PET-OMat-S (machine-learned potential) run on SnSi3C6 [Cm], 10 GPa (remark: without LO-TO splitting) finished: highest optical phonon frequency at Γ = 1068 cm⁻¹
DFT (r2SCAN) run on Nb2Mn3Si [R-3m] (remark: without LO-TO splitting) finished: highest optical phonon frequency at Γ = 476 cm⁻¹
DFT (r2SCAN) run on ZnHg3S2Te2 [R3m], lattice parameters set to CdHg3S2Te2 values (remark: without LO-TO splitting) finished: highest optical phonon frequency at Γ = 253 cm⁻¹
DFT (PBEsol) run on GaN [R3m] (remark: without LO-TO splitting) finished: highest optical phonon frequency at Γ = 703 cm⁻¹; vs lab value: GaN (F-43m): highest zone-centre phonon = 552 cm⁻¹
DFT (PBEsol) run on CuGaCl4 [I-4] (remark: without LO-TO splitting) finished: highest optical phonon frequency at Γ = 352 cm⁻¹
PET-OMat-S+D3(BJ) (machine-learned potential) run on beta-SeO2 [Pmc2_1], +1.6% equibiaxial strain in (001) (remark: without LO-TO splitting) finished: highest optical phonon frequency at Γ = 887 cm⁻¹
MACE-MPA-0 (machine-learned potential) run on Al3BN2P2 [P-4m2] (remark: without LO-TO splitting) finished: highest optical phonon frequency at Γ = 621 cm⁻¹
r²SCAN+D4 run on Bi2Se3 [R-3c], lattice parameters set to Bi2S3 values (remark: without LO-TO splitting) finished: highest optical phonon frequency at Γ = 212 cm⁻¹; vs lab value: unstrained Bi2Se3 (R-3m): highest zone-centre phonon = 172.5 cm⁻¹ (Raman)
PET-MAD-S 1.6 (machine-learned potential) run on ZrNbRu [I4mm], lattice parameters set to TaNbRu values (remark: without LO-TO splitting) finished: highest optical phonon frequency at Γ = 287 cm⁻¹
PET-MAD-S 1.6+D3(BJ) (machine-learned potential) run on Ga7P2Sb5 [R3m] (remark: without LO-TO splitting) finished: highest optical phonon frequency at Γ = 359 cm⁻¹
DFT (PBEsol) run on α-quartz SiO2, under +2.25% shear between [1-100] and [0001] (remark: without LO-TO splitting) finished: highest optical phonon frequency at Γ = 1140 cm⁻¹; vs lab value: unstrained SiO2 (P3221): highest zone-centre phonon = 1157 cm⁻¹ (1.5 K, infrared reflectivity fit)
DFT (PBEsol) run on CsO [Cmce], +2.25% uniaxial strain along [010] (remark: without LO-TO splitting) finished: highest optical phonon frequency at Γ = 836 cm⁻¹; vs lab value: unstrained CsO (Immm): highest zone-centre phonon = 742.5 cm⁻¹ (powder, Raman)
hybrid DFT (HSE06) run on MgCdZn2S4 [P-42m] (remark: without LO-TO splitting) finished: highest optical phonon frequency at Γ = 352 cm⁻¹
DFT (LDA) run on Mg2CoAg [P4/mmm] (remark: without LO-TO splitting) finished: highest optical phonon frequency at Γ = 322 cm⁻¹
DFT (r2SCAN) run on Co2PtAl3 [P4/mmm] (remark: without LO-TO splitting) finished: highest optical phonon frequency at Γ = 393 cm⁻¹
r²SCAN+rVV10 run on HfTe2 [P6_3mc] (remark: without LO-TO splitting) finished: highest optical phonon frequency at Γ = 188 cm⁻¹